First-principles data

HSE06 hybrid DFT gives Pd6Ag2S (Cmmm) a volume of 15.7 Å³/atom. the study of doping limits (r²SCAN+rVV10, against HSE06's band edges) predicts that InSiTe3 (P-31m) has an EC − EF at the n-type doping limit of -0.415 eV and an E_pin(p-type) − E_VBM of -0.06 eV. r2SCAN meta-GGA gives Ra3WN4 (Pbca) a net magnetic moment μ of 0.00 Bohr magnetons per atom. r²SCANh gives ordered MgSe0.5S0.5 (P-4m2) a formation energy from the elements of -1.58 eV/atom. r2SCAN meta-GGA predicts that Sc6AsS3 (P21/m) has a bulk modulus of 88 GPa. HSE06 hybrid DFT predicts that CdAlAsSe (Pca21) has a calculated band gap of 2.06 eV. r2SCAN meta-GGA predicts that Ag24OS7F8 (R3) has a formation energy from the elements of -0.54 eV/atom. DFT (PBEsol) gives SrPt3Cu2 (P6/mmm) a bulk modulus of 155 GPa. r²SCAN+rVV10 gives the LaScAu (0 0 1) surface (P4/nmm) a work function Φ of 2.54 eV. r2SCAN meta-GGA gives LaMgAg (P-62m) a minimum site-exchange energy of two unlike atoms of 0.66 eV. r2SCAN meta-GGA predicts that FeBe3Cd4Sn8P16 (I-4) has a site magnetic moment (max.) of 3.02 μ_B, a Js of 0.00 T and an energy by which FM order is favored over the best competing order of -21 meV per magnetic atom. In experiments on ZrO2 (P21/c), the bulk modulus is 187 GPa (single crystal, average of single-crystal elastic constants from Brillouin scattering). r2SCAN meta-GGA predicts that ZrO2 (Pbcn) has a bulk modulus of 142 GPa. r2SCAN meta-GGA gives Tb3NiSi2 (Pnma) a ρ of 7.46 g/cc, an E_compound − E_competing phases of -32 meV per atom and a D(EF) of 0.39 per eV per atom. r2SCAN meta-GGA gives Cu2InBSe4 (I-4) a modulus of rigidity of 32 GPa and a modulus of elasticity in tension of 85 GPa. HSE06 hybrid DFT gives Cu3AsSe2S2 (C2) a calculated lowest direct bandgap of 0.41 eV and a calculated Eg (with SOC) of 0.27 eV. r2SCAN meta-GGA gives PrAsO (Imm2) a bulk modulus of 85 GPa.